First-principles data

InBNP (P3m1, trigonal) was studied in DFT (LDA) (remark: without LO-TO splitting), where its highest-frequency Γ mode without LO–TO splitting equals 946 cm^-1. BaSr3Cl8 (Pm-3m) was studied in DFT-PBEsol (remark: doubtful: the result may have an error that comes from the set-up or the analysis), where its CBM effective mass equals 0.58 m0. Ti₂RuAl (P4/mmm, tetragonal) was studied in DFT-PBEsol, where its average volume per atom equals 15 A^3/atom. Within DFT-PBEsol, ε-TiH2 (I4/mmm) (+3.38% shear strain between [001] and [110]) is found to have a lowest optical phonon frequency at Γ (imaginary shown as negative) of 1124 cm^-1, a λ of 0.243 and an electronic mean free path ℓ at room temperature of 7.818 nm. Within GFN1-xTB (tight binding), cubic boron monoarsenide (F4̄3m, cubic) (ε_biax = +1.2% in the (111) plane) is found to have a computed electronic band gap of 1.2 eV. As measured, unstrained BAs (cubic (zinc blende), F-43m) has a band gap of 1.82 eV (single crystal, 300 K, UV-visible absorption). Within DFT (LDA), NaInS₂ (C2/m, monoclinic) is found to have an average volume per atom of 20 A^3/atom. In the lab, NaInS2 (R-3m) shows a volume of 20.76 Å³/atom (diffraction). Within PET-OMat-S (machine-learned potential), ScPt2Ga (Fm-3m) is found to have a lowest optical phonon frequency at Γ (imaginary shown as negative) of 48.64 cm^-1. Within PET-MAD-S 1.6+D3(BJ) (machine-learned potential), NaZnAs (P4/nmm, tetragonal) (ε_biax = -2.25% in the (001) plane) is found to have an average volume per atom of 19 A^3/atom. SrCu₂Sb₂ (P3̄m1, trigonal) was studied in DFT-PBE, where its average volume per atom equals 25 A^3/atom. Within PW91, titanium(II) selenide (P6̄m2, hexagonal) is found to have an average band velocity magnitude at E_F of 2.187 10⁵ m/s. Within DFT-PBEsol, cadmium metaarsenate (P3̄1m, trigonal) (remark: without LO-TO splitting) is found to have a highest-frequency Γ mode without LO–TO splitting of 723 cm^-1. Within DFT-PBEsol, B1 caesium fluoride (pressure: 2 GPa) is found to have a second-order elastic constant C44 of 6.51 GPa, a Poisson's ratio (Hill) of 0.350, a longitudinal sound speed in the polycrystalline material of 3.204 km s⁻¹, a transverse sound velocity v_t of the polycrystalline aggregate of 1.540 km s⁻¹ and a Θ_D (elastic) of 176.8 K. In the lab, CsF (Fm-3m) at ambient pressure shows a Debye temperature of 245 K. In the lab, CsF (NaCl structure, Fm-3m) at ambient pressure shows a Poisson's ratio of 0.323 (polycrystal, 298 K, Voigt-Reuss-Hill average of single-crystal constants, from single-crystal elastic constants). In the lab, CsF (rocksalt, Fm-3m) at ambient pressure shows a C44 of 8 GPa (298 K, room-temperature data). Within PET-OMat-S (machine-learned potential), HfSiC₂ (R3m, rhombohedral) (remark: doubtful: the cell is unstable against strain in DFT) is found to have a second-order elastic constant C44 of 20.20 GPa and a Poisson's ratio (Hill) of 0.350. Within DFT (LDA), B2 MgAg (Pm-3m) is found to have a bulk elastic modulus of 82 GPa. In experiments on it, the bulk modulus is 66 GPa. Within DFT-PBEsol, Ti₃HfCN₃ (P4mm, tetragonal) is found to have a lattice parameter a of 3.053 angstrom, a c of 8.655 angstrom, a calculated density of 7.744 g/cm3 and a mean nearest-neighbour distance of 2.094 angstrom. zinc-blende boron monophosphide was studied in DFT-r2SCAN, where its average volume per atom equals 12 A^3/atom. Measurements on BP (F-43m) find a volume of 11.68 Å³/atom (diffraction).